DFT results

Compound	Symmetry	Case	Method	Remark	Result	lab value
tetragonal W<sub>2</sub>MoPt	No. 123	-	hybrid DFT (HSE06)	-	D(E) averaged from about 0.2 eV below to about 0.2 eV above E<sub>F</sub> 0.659 states/eV per atom	-
tetragonal Y<sub>3</sub>Pt<sub>2</sub>Zn	No. 123	in the Y<sub>3</sub>Co<sub>2</sub>Zn lattice	hybrid DFT (HSE06)	-	D(E) averaged from about 0.2 eV below to about 0.2 eV above E<sub>F</sub> 0.540 states/eV per atom	-
trigonal NbVMo	No. 156	-	DFT-PBEsol	-	D(E) averaged from about 0.2 eV below to about 0.2 eV above E<sub>F</sub> 1.073 states/eV per atom; average electron speed at the Fermi level 3.972 10⁵ m/s; G<sub>VRH</sub> 62.34 GPa; polycrystalline Young's modulus (Hill) 170.5 GPa; elastic stiffness constant C<sub>11</sub> 297.0 GPa; elastic stiffness constant C<sub>12</sub> 168.1 GPa	NbVMo (alloy, Im-3m): shear modulus = 61.1 GPa (Hill average of constants from in-situ neutron diffraction), Young's modulus = 167.9 GPa (Hill average of constants from in-situ neutron diffraction)
Hf2Sn	I4/mcm	-	DFT-PBEsol	-	D(E) averaged from about 0.2 eV below to about 0.2 eV above E<sub>F</sub> 0.401 states/eV per atom; G<sub>VRH</sub> 65.48 GPa; polycrystalline Young's modulus (Hill) 166.8 GPa; elastic stiffness constant C<sub>11</sub> 196.2 GPa; elastic stiffness constant C<sub>12</sub> 92.46 GPa; elastic stiffness constant C<sub>13</sub> 73.36 GPa	-
tetragonal RhPdCu<sub>6</sub>	No. 123	-	MS2	doubtful	D(E) averaged from about 0.2 eV below to about 0.2 eV above E<sub>F</sub> 0.702 states/eV per atom	-
trigonal PtSnTe<sub>3</sub>S	No. 156	+1% uniaxial deformation along [11-20]	HSE06+D3(BJ)	-	D(E) averaged from about 0.2 eV below to about 0.2 eV above E<sub>F</sub> 0.380 states/eV per atom; strain energy per atom 0.502 meV per atom; uniaxial stress (tension positive) 0.678 GPa	-
tetragonal Sc<sub>4</sub>HfCu	No. 123	in the Sc<sub>4</sub>HfAg lattice	DFT-PBEsol	-	D(E) averaged from about 0.2 eV below to about 0.2 eV above E<sub>F</sub> 1.309 states/eV per atom; directionally averaged bare plasma frequency 2.784 eV; Drude ħω_p (ab-plane component) 3.108 eV; bare c-axis plasma frequency ω<sub>p</sub>,c 1.983 eV; ⟨ρλ⟩ (orientational average) 14.09 10⁻¹⁶ Ω m²; (ρλ)_ab 12.33 10⁻¹⁶ Ω m²	-
monoclinic Hg<sub>2</sub>GaAl	No. 12	in the Zn<sub>2</sub>GaAl lattice	DFT-PBEsol	-	D(E) averaged from about 0.2 eV below to about 0.2 eV above E<sub>F</sub> 0.303 states/eV per atom; average electron speed at the Fermi level 12.57 10⁵ m/s	-
hexagonal Hf<sub>4</sub>AsSnN<sub>2</sub>	No. 187	in the Hf<sub>4</sub>AuSnN<sub>2</sub> lattice	OFR2	-	D(E) averaged from about 0.2 eV below to about 0.2 eV above E<sub>F</sub> 0.389 states/eV per atom	-
cubic IrPtCuGa	No. 216	-	MS0	-	D(E) averaged from about 0.2 eV below to about 0.2 eV above E<sub>F</sub> 0.342 states/eV per atom; average electron speed at the Fermi level 6.344 10⁵ m/s	-
tetragonal SnGeP<sub>2</sub>	No. 122	-	DFT (LDA)	-	D(E) averaged from about 0.2 eV below to about 0.2 eV above E<sub>F</sub> 0.256 states/eV per atom	-
MnGa2In6	P-62m	-	PBEsol+SOC	-	D(E) averaged from about 0.2 eV below to about 0.2 eV above E<sub>F</sub> 0.609 states/eV per atom; highest spin magnetic moment among all atomic sites 3.503 μ_B; maximum absolute local orbital moment 0.022 μ_B	-